Calculated properties

Formula, Space group, System, experimental value, Method, Result
K3TaS4, I-43m, -, -, DFT (r2SCAN), enthalpy of formation -1.46 eV atom⁻¹
ordered K0.5Na0.5AuH3, P4/m, -, -, DFT (r2SCAN), ρ 5.37 g/cm³; decomposition energy ΔEd (compound minus competing phases) 72 meV/atom; E_coh 2.42 eV atom⁻¹
BiCuBr, R-3m, -, -, r²SCAN+rVV10, volume 27.8 Å^3/atom
bismuth oxyselenide, I4/mmm, -, "formation enthalpy -437.7 kJ/mol (298 K, temperature dependence of measured decomposition pressure)", r²SCAN+rVV10, enthalpy of formation -1.11 eV atom⁻¹
Li5Pd4Zn2Ga7, P-3m1, -, -, "a learned potential, quasi-harmonic to first order, on a structure that the potential relaxed and DFT didn't", "direction-averaged linear CTE at 300 K (MLIP) 23.8 ppm/°C; average Grüneisen parameter at 300 K from a machine-learning potential 2.19; thermal pressure coefficient αK_T at 300 K (MLIP) 5.86 MPa/K; linear thermal expansion coefficient along the a axis at 300 K from a machine-learning potential 24.4 ppm/°C; αb (300 K, MLIP) 24.4 ppm/°C; thermal expansion coefficient along the c axis at 300 K from a machine-learned potential 22.4 ppm/°C"
PtS-type platinum(II) oxide, -, compare: mixture, -, RPBE against the same mixture, RPBE formation energy with respect to the mixture of competing phases 153 meV/atom
ordered Rb0.5K0.5Cu2Si, P3m1, -, -, DFT (r2SCAN), enthalpy of formation 0.00 eV atom⁻¹
beta-gallium selenide, -, -, volume 24.24 Å³/atom (diffraction), r²SCAN+D4, volume 24.6 Å^3/atom
Cs2TiS3, Cmcm, -, -, r²SCAN+rVV10, volume 30.6 Å^3/atom
Hg3PoBr4, P1, -, -, hybrid DFT (HSE06), computed min. direct gap 2.31 eV
TaPb, P4/mmm, -, -, r²SCAN+rVV10, enthalpy of formation 0.13 eV atom⁻¹
Sr2CaUO6, P21/c, -, -, DFT (r2SCAN), enthalpy of formation -3.39 eV atom⁻¹
Na2SnSb2, I-42d, -, -, DFT (r2SCAN), enthalpy of formation -0.34 eV atom⁻¹
Li2UF5, Cmmm, -, -, "PBEsol, harmonic", "lowest Γ-point optical phonon frequency (PBEsol, negative if imaginary) 99 cm-1; highest zone-centre vibrational frequency in PBEsol neglecting LO–TO splitting 491 cm-1; PBEsol frequency of the softest cell-doubling mode (negative values denote imaginary modes) -40 cm-1; largest imaginary phonon frequency from PBEsol (shown as negative, 0 if none) -40 cm-1; maximum phonon frequency (PBEsol) 559 cm-1"
demicheleite-(Br) (bismuth sulfobromide), Pnma, -, -, r²SCAN+rVV10, Vzz(Br) -17.11 10²¹ V/m²; ηQ(Br) 0.41; NQR transition frequency ν(⁷⁹Br) 65.6 MHz; ⁷⁹Br nuclear quadrupole coupling constant 127.7 MHz
Rb2HfBr6, P-3m1, -, -, "r²SCAN+rVV10, averaged at 300 K", mean hole effective mass mh* 2.02 m_e
antifluorite K2Se, Fm-3m, -, -, "a model fitted to full electron-phonon transport (PBEsol, on bands fitted to HSE06's, with spin-orbit coupling)", optimal orientation-averaged p-type S²σ from a model fitted to full e-ph matrix elements 0.7 μW/(cm K²)
LaSe2, P21/c, -, -, r²SCAN+rVV10, "mean free path above which phonons carry half of the heat at 300 K (Boltzmann transport, r²SCAN) 18.1 nm; r2SCAN-BTE orientationally averaged lattice thermal conductivity at 300 K in the isotopically pure limit 2.60 W/m-K; r2SCAN BTE 4ph share of heat-carrying phonon scattering at T = 300 K 7 %; lattice thermal conductivity along the most conductive direction at 300 K (BTE, r2SCAN) 2.68 W/m-K"
defect chalcopyrite cadmium thiogallate, -, -, density 4.03 g/cm³ (defect chalcopyrite), DFT (r2SCAN), ρ 3.95 g/cm³; decomposition energy ΔEd (compound minus competing phases) -30 meV/atom; E_coh 3.50 eV atom⁻¹
Ca3Pd2PtP3, P-62m, "wavelength: 865, thickness: 10", -, DFT (r2SCAN), smallest principal plasma frequency ħω_p 2.42 eV; photon-energy span of the optically clear window above the lowest-lying plasmon mode 0.00 eV; optical reflectivity at a wavelength of 865 nm 55 %; plasmonic quality factor −ε1/ε2 at 865 nm 1.01; lightness L* 74; a* (CIE 1976 L*a*b*) 1
V4AlGeC2, P-6m2, -, -, anisotropic Eliashberg theory in PBEsol, Tc obtained by solving the anisotropic Eliashberg equations 0.0 K
LiGaGeO4, I-4, temperature: 300, -, "PET-MAD, anharmonic (SCPH), static frequency at 300 K, on a structure that the potential relaxed and DFT didn't", "static ω(Γ) of the lowest optical branch at T = 300 K (SCPH, MLIP) 201 cm-1"
LiCu2Al, Fm-3m, -, -, "r²SCAN, from the Fermi surface", average Drude plasma frequency 8.75 eV
CsHSe, P4/nmm, -, -, the Bethe-Salpeter equation (on r²SCAN's bands), lowest singlet exciton binding energy from the Bethe–Salpeter equation 0.735 eV; ΔEST 409.3 meV